DFT results

1T-SnSe$_{2}$ (P$\bar{3}$m1), under biaxial strain of +3% in the (0001) plane, other dimensions fixed by HSE06+D3(BJ) → calculated minimum direct band gap 1.318 eV [expt.: unstrained SnSe2 (P-3m1): smallest direct gap = 1.62 eV (optical measurement)]
CsRbLi3Br5 (Cm) by r²SCAN → calculated VBM–CBM gap 5.13 eV